Crystal & Space group & Case & Functional & Heat of formation [eV/atom] & observed \\
\hline
In$_{3}$Pd$_{2}$ & P$\bar{3}$m1 & - & r2SCAN meta-GGA & -0.56 & formation enthalpy = -276.2 kJ/mol (powder, 320 K, liquid-tin solution calorimetry) \\
Zr$_{4}$SbN$_{3}$ & P6$_{3}$/mmc & - & r2SCAN meta-GGA & -1.55 & - \\
copper manganite & I4$_{1}$/amd & - & r2SCAN meta-GGA & -1.71 & - \\
Ga$_{5}$Zr$_{2}$Te$_{2}$ & I4/mmm & - & r2SCAN+rVV10 & -0.57 & - \\
HfCrMnO$_{7}$ & P$\bar{3}$ & - & r2SCAN+U+rVV10 & -2.30 & - \\
Zr$_{5}$BaP$_{6}$ & P$\bar{3}$m1 & - & r2SCAN meta-GGA & -1.45 & - \\
Nb$_{2}$Sn$_{2}$O$_{7}$ & Cc & - & SCAN & -2.30 & - \\
NiPt3Zn4 & I4/mmm & - & r2SCAN meta-GGA & -0.53 & - \\
Ir$_{3}$Mo$_{3}$Si & P6$_{3}$/m & - & r2SCAN+rVV10 & -0.23 & - \\
BaTiN2 & P4/nmm & - & r2SCAN+rVV10 & -1.60 & - \\
perovskite bismuth indate & Pna2$_{1}$ & - & HSE06 hybrid DFT & -1.33 & - \\
Sn$_{2}$Ta$_{4}$C$_{3}$ & P$\bar{3}$m1 & - & r2SCAN meta-GGA & -0.45 & - \\
V$_{4}$B$_{11}$ & Cmmm & no spin & r2SCAN meta-GGA & -0.51 & - \\
TiLa$_{23}$ & P6$_{3}$/mcm & - & r2SCAN meta-GGA & 0.03 & - \\
PbCaI$_{4}$ & C2/m & - & r2SCAN+rVV10 & -1.29 & - \\
PbLi$_{2}$TeO$_{6}$ & R$\bar{3}$ & - & r2SCAN+rVV10 & -1.51 & - \\
B11C12N9 & Fmm2 & - & r2SCAN meta-GGA & -0.74 & - \\
FeGaSi & Pmmm & - & r2SCAN+rVV10 & -0.06 & - \\
CdHg$_{3}$Ca$_{2}$O$_{6}$ & P$\bar{3}$m1 & - & r2SCAN meta-GGA & -1.56 & - \\
CaBaH$_{4}$ & P2$_{1}$/c & - & r2SCAN meta-GGA & -0.63 & - \\
Y$_{4}$LaBaO$_{8}$ & Pmc2$_{1}$ & - & r2SCAN meta-GGA & -3.56 & - \\
Al$_{2}$Ni & Fm$\bar{3}$m & - & r2SCAN meta-GGA & -0.45 & - \\
HgY$_{8}$La$_{2}$N$_{10}$ & I4/mmm & - & r2SCAN meta-GGA & -1.75 & - \\
BiLuNa$_{2}$Te$_{4}$ & P2/m & - & r2SCAN+rVV10 & -1.06 & - \\
Nb$_{3}$Hg$_{2}$TlO$_{10}$ & P3m1 & - & r2SCAN meta-GGA & -2.09 & - \\
YZr2Nb4Ge2Si2 & Immm & - & r2SCAN meta-GGA & -0.69 & - \\
Ba$_{3}$Ge$_{2}$S$_{2}$ & P2/c & - & r2SCAN meta-GGA & -1.54 & - \\
TaZrRa$_{2}$O$_{6}$ & R$\bar{3}$m & - & r2SCAN meta-GGA & -3.28 & - \\
Mg$_{7}$CdTeO$_{32}$S$_{7}$ & P1 & - & r2SCAN0 & -2.01 & - \\
Th$_{2}$Cs$_{2}$As$_{3}$ & P$\bar{6}$m2 & - & rev-vdW-DF2 & -0.92 & - \\
ZnBe$_{2}$Na$_{3}$P$_{3}$ & P$\bar{6}$2m & - & r2SCAN meta-GGA & -0.55 & - \\
Pa$_{4}$CuTl$_{11}$F$_{32}$ & Cm & - & PBE0 & -2.95 & - \\